| formula | symmetry | case | theory | remark | average volume per atom [Å³/atom] | experiment |
|---|---|---|---|---|---|---|
| ZnSiO3 ilmenite | - | ε_[1-100] = -1.5%, uniaxial | rigid-ion Morse (force field) | - | 9.0 | unstrained ZnSiO3 (C2/c): volume 11.05 Å³/atom (diffraction) |
| ordered Cd0.5Zn0.5Se0.5Te0.5 | #25 | - | PBE+D3(BJ) | - | 28.6 | - |
| Cd2PbSe3 | #44 | - | DFT-PBEsol | - | 31.2 | - |
| BiAlO3 | R3m | - | DFT-PBE | - | 11.5 | - |
| PbSi3C3Sn | #156 | ε_[11-20] = -1.5%, uniaxial | rev-vdW-DF2 | doubtful: the cells may differ in a second way, such as a distortion that only some of them made, so their differences needn't come from the stated change | 15.4 | - |
| simple cubic Bi | #221 | - | optB88-vdW | - | 35.6 | Bi (R-3m): volume 34.99 Å³/atom (4 K, diffraction) |
| ordered Sn0.5Ge0.25Si0.25 | #25 | under biaxial strain of +1.5% in the (001) plane | PET-MAD-S 1.6 (machine-learned potential) | - | 28.4 | - |
| PbSnTe2 | #129 | - | DFT (LDA) | - | 31.2 | - |
| SnTi2PbO6 | #123 | at 3 GPa | DFT-r2SCAN | - | 11.9 | - |
| AlCuPt | #156 | - | DFT-PBE | - | 14.4 | - |
| Nb3B4 | #71 | under biaxial strain of -3% in the (001) plane | DFT-PBE | - | 10.1 | unstrained Nb3B4 (Immm): volume 10.97 Å³/atom (diffraction) |
| ordered In0.6Al0.4P0.6As0.4 | #8 | under biaxial strain of -1.5% in the (001) plane | PET-OMat-S (machine-learned potential) | - | 24.6 | - |
| CrBaSb2 | #139 | - | SevenNet-l3i5 (machine-learned potential) | doubtful: it relaxed to a cell whose proportions differ from the given one's by over 8% | 30.8 | - |
| ordered InGa0.5Al0.5O3 | #8 | - | SevenNet-0 (machine-learned potential) | - | 12.1 | - |
| Al6FeMo | #12 | under biaxial strain of +1.2% in the (100) plane | MACE-MPA-0 (machine-learned potential) | - | 14.3 | - |
| PbSbAsO6 | #149 | - | DFT (LDA) | - | 13.3 | - |